## ZrSn2S6 (space group P-3m1, no. 164)
LDA results
calculated direct band gap: 1.260 eV

## Ta2O5 (space group I4/mmm, no. 139)
r2SCAN results
atomic volume: 19 Å³/atom
measured: Ta2O5 (Pmmm): volume 12.73 Å³/atom (diffraction)

## ordered W0.25Mo0.75Te2 (space group Imm2, no. 44), at 4.5 gigapascals
rev-vdW-DF2 results
remark: doubtful
conduction-band effective mass: 0.41 mₑ

## ordered Sn0.5Si0.5O2 (space group Pmma, no. 51), at 3 gigapascals
GLLB-SC results
remark: doubtful
directionally averaged hole effective mass (harmonic mean): 1.825 mₑ